DFT results

Crystal & Symmetry & System & Method & Remark & Result & lab value \\
\hline
orthorhombic Ca2Si & Pnma & -3% uniaxial strain along [010] & WC & - & mean electron effective mass 0.15 electron masses & - \\
Mg2Ni & P6222 & at 20 GPa & PBEsol & - & density of states within about 0.4 eV of the Fermi level 0.424 states/eV per atom & - \\
zincblende CdS & - & - & GW (G₀W₀@LDA) & - & calculated smallest direct gap 2.013 eV & band gap 2.4 eV (zincblende, 300 K, direct) \\
barium hafnium titanium oxide (BaHfTi2O7) & Imma, No. 74 & at 12 GPa & r2SCAN+rVV10 & doubtful: the result may have an error that comes from the set-up or the analysis & mean electron effective mass 0.94 electron masses & - \\
In5P2As3 & Imm2 & - & rSCAN & - & hole mass (harmonic mean over directions) 0.074 m_e & - \\
strontium copper oxide (SrCu2O3) & Cmmm, No. 65 & at 4.5 GPa & PBEsol & without LO-TO splitting & highest zone-center phonon frequency 625 cm⁻¹ & - \\
BiSbS3 & - & isolated sheet, +1.5% biaxial strain in its plane & PBE & doubtful & hole mass (harmonic mean over directions) 1.213 m_e & - \\
indium gallium aluminum arsenide (InGa3Al2As6) & P3m1, No. 156 & -1% biaxial strain in the (11-20) plane & HSE06@PBE & - & calculated smallest direct gap 1.004 eV & - \\
HfZrTiN3 & I4mm & - & SevenNet-l3i5 (machine-learned potential) & - & bulk modulus 251 GPa & - \\
SrHg intermetallic & Pm-3m, No. 221 & - & MACE-MPA-0 (machine-learned potential) & - & bulk modulus 27 GPa & - \\
tantalum niobium carbide (Ta2NbC3) & P-6m2, No. 187 & -2% uniaxial strain along [0001] & PBEsol & - & density of states within about 0.4 eV of the Fermi level 0.410 states/eV per atom & - \\
M'-type YTaO4 & - & -2.25% biaxial strain in the (001) plane & PBEsol & - & hole mass (harmonic mean over directions) 1.820 m_e; energy relative to the unstrained cell 12.00 meV/atom; mean in-plane stress, positive in tension -7.019 GPa & - \\
AlBAs2 & R3m, No. 160 & - & r2SCAN+D3(BJ) & - & elastic Debye temperature 490.0 K & - \\
ordered PbS0.5Se0.5 & R-3m, No. 166 & - & PW91 & - & formation energy -0.64 eV per atom & - \\
rocksalt HfN & - & - & PBE & - & density of states within about 0.2 eV of the Fermi level 0.299 states/eV per atom; mean Fermi velocity 11.00 10⁵ m/s & - \\
NdPdBi intermetallic & F-43m, No. 216 & - & PBE & not the ground state & density 9.361 g/cm³; mean distance to the nearest neighbour 2.981 Å; lattice constant a 6.883 Å; mean distance from the Nd site to its 4 nearest neighbours 2.981 Å & a = 6.726 Å (300 K, powder X-ray diffraction) \\
PtNi3Ge2Si2 & Pm, No. 6 & +0.75% biaxial strain in the (001) plane & LDA & - & density of states within about 0.2 eV of the Fermi level 0.304 states/eV per atom & - \\
scandium indium aluminum nitride (Sc2In2Al3N7) & R3m, No. 160 & -2% biaxial strain in the (0001) plane & r2SCAN & - & mean electron effective mass 0.56 electron masses & - \\
MnSiCO & Cm, No. 8 & - & MACE-MPA-0 (machine-learned potential) & - & bulk modulus 167 GPa & - \\
ordered InP0.5As0.5 & R3m, No. 160 & - & PBEsol & - & lowest optical phonon at the zone centre (negative if imaginary) 46.93 cm⁻¹ & - \\
V2MnFe intermetallic & P4/mmm, No. 123 & - & r2SCAN & doubtful & calculated band gap 0.00 eV & - \\
zirconium vanadium niobium nitride (ZrV2Nb2N5) & Imm2, No. 44 & - & LDA & doubtful: it includes the strain energy of another functional's geometry & formation energy -1.72 eV per atom & - \\
titanium cobalt platinum silicide (Ti2CoPtSi2) & P2_1/m, No. 11 & +3.6% uniaxial strain along [100] & PBEsol & - & volume 13.8 Å³ per atom & - \\
indium sulfide (InS) & C2/m, No. 12 & - & HSE06@PBE & - & calculated smallest direct gap 2.110 eV & InS (orthorhombic, Pnnm): smallest direct gap 2.58 eV (single crystal, 10 K, optical absorption) \\
yttrium niobium oxide (YNbO4) & P2/c, No. 13 & -0.75% biaxial strain in the (010) plane & PBEsol & - & calculated band gap 3.35 eV & unstrained YNbO4 (monoclinic fergusonite, C2/c): band gap 4.55 eV (powder, UV-vis diffuse reflectance) \\
Cd2InPO2 & I4/mmm, No. 139 & - & PBEsol & - & formation energy -0.51 eV per atom & - \\
ordered Cd0.25Zn0.75S & P3m1, No. 156 & - & HSE06@PBE & - & calculated band gap 2.50 eV & Cd0.25Zn0.75S (alloy, P63mc): band gap 3.2 eV (film, optical absorption) \\
CrMoN2 & P3m1 & -0.5% biaxial strain in the (0001) plane & PET-OMat-S (machine-learned potential) & - & volume 9.1 Å³ per atom & - \\
Li2HfTa intermetallic & Pmm2, No. 25 & - & SevenNet-l3i5 (machine-learned potential) & without LO-TO splitting & highest zone-center phonon frequency 425 cm⁻¹ & - \\
ordered LiTa0.5Nb0.5O3 & R-3, No. 148 & - & HSE06@PBE & - & calculated smallest direct gap 4.934 eV & - \\
MoNiSi & F-43m & - & PBEsol & - & bulk modulus 199 GPa & - \\
BaSrTi2O6 & Amm2 & - & PBEsol & - & lattice constant a 7.846 Å; lattice constant b 5.588 Å; lattice constant c 5.601 Å; density 5.635 g/cm³; mean distance to the nearest neighbour 2.063 Å; shortest distance from Ti to its first shell of neighbours 1.881 Å & - \\